| compound | symmetry | case | theory | remark | atomic volume [A^3/atom] | observed |
|---|---|---|---|---|---|---|
| Pt6GeSi2 | P31m, No. 157 | (0001) plane strained biaxially by +1.5% | PET-MAD-S 1.6 (machine-learned potential) | - | 15.2 | - |
| wurtzite-derived MgGeN2 | - | - | PET-OMat-S (machine-learned potential) | - | 12.1 | - |
| SnMgO2 | P4mm, No. 99 | - | DFT (LDA) | - | 16.7 | - |
| A15 PtNb3 | - | under an applied pressure of 6 GPa | LAK | - | 17.7 | PtNb3 (Pm-3n) at ambient pressure: volume = 17.13 Å³/atom (diffraction) |
| 1T'-TaTe2 | - | - | PBE+D3(BJ) | - | 25.2 | volume = 26.32 Å³/atom (diffraction) |
| In5P3As2 | Cm, No. 8 | +2.4% [010] uniaxial strain | DFT (PBEsol) | - | 26.8 | - |
| SnZn2SiO6 | R3, No. 146 | (11-20) plane strained biaxially by +3% | DFT (r2SCAN) | - | 10.2 | - |
| NiPtGeSi | Pmn21, No. 31 | +3% [010] uniaxial strain | DFT (PBEsol) | - | 14.2 | - |
| GaAlN2 | P3m1 | +1.2% biaxial strain in the (0001) plane | DFT (PBE) | - | 11.4 | - |
| CuAu-ordered AgInSe2 | P-4m2 | +3% biaxial strain in the (110) plane | DFT (PBEsol) | - | 27.5 | unstrained AgInSe2 (I-42d): volume = 27.00 Å³/atom (diffraction) |
| Ru4Pt | I4/mmm | - | WC | - | 13.9 | - |
| Nb2Ta4N3 | Cm, No. 8 | (001) plane strained biaxially by +1% | PET-OMat-S (machine-learned potential) | - | 13.7 | - |
| V4BaRb2O12 | P4/mmm, No. 123 | - | PBE+U | - | 20.3 | - |
| Mg4CdHgO6 | P2/m | - | PET-OMat-S (machine-learned potential) | - | 11.2 | - |
| hcp Ni | P63/mmc, No. 194 | - | DFT (LDA) | - | 10.1 | Ni (Fm-3m): volume = 10.94 Å³/atom (293 K, diffraction) |
| Y3ScO6 | P-3m1, No. 164 | - | DFT (PBE) | - | 14.9 | - |
| MgCuO2 | P4mm | - | rev-vdW-DF2 | - | 10.1 | - |
| SiGe | Pmma, No. 51 | (100) plane strained biaxially by -3% | rSCAN | - | 20.5 | - |
| CuSn3O4 | P4mm | -1.6% biaxial strain in the (001) plane | r²SCAN+D3(BJ) | - | 16.0 | - |
| MoNbSe4 | Cm, No. 8 | +0.75% [100] uniaxial strain | rev-vdW-DF2 | - | 21.0 | - |
| SiSn | I-4m2, No. 119 | - | AM05 | - | 21.1 | - |
| Fe6GaSn | P-6m2 | at 7.5 GPa | PET-OMat-S (machine-learned potential) | - | 11.5 | - |
| Sr5Ge3H | I4/mcm, No. 140 | - | PBE+D3(BJ) | - | 28.8 | - |
| 4H-Mn2SrBaO6 | - | (0001) plane strained biaxially by +3% | CHGNet 0.3.0 (machine-learned potential) | not the ground state | 13.5 | - |
| Cd2SeTe | P3m1, No. 156 | (0001) plane strained biaxially by +0.8% | PET-OMat-S (machine-learned potential) | - | 33.4 | - |
| 3R-WS2 | R3m, No. 160 | - | GFN1-xTB (tight binding) | - | 16.9 | volume = 17.74 Å³/atom (diffraction) |
| VHf3O8 | Amm2, No. 38 | - | PET-OMat-S (machine-learned potential) | - | 10.9 | - |
| SnSi11 | P3m1 | -0.75% biaxial strain in the (0001) plane | PET-OMat-S (machine-learned potential) | - | 21.2 | - |
| WTa4C5 | I4/m, No. 87 | +1.5% [001] uniaxial strain | PET-OMAD-S (machine-learned potential) | - | 10.9 | - |
| Co4GeSi3 | R3, No. 146 | - | DFT (r2SCAN) | - | 11.0 | - |
| Sn2CaSb2 | I4/mmm, No. 139 | under an applied pressure of 4 GPa | DFT (PBEsol) | - | 27.4 | - |
| BaSb2O6 | P-31m, No. 162 | - | DFT (r2SCAN) | - | 15.8 | volume = 15.59 Å³/atom (294 K, diffraction) |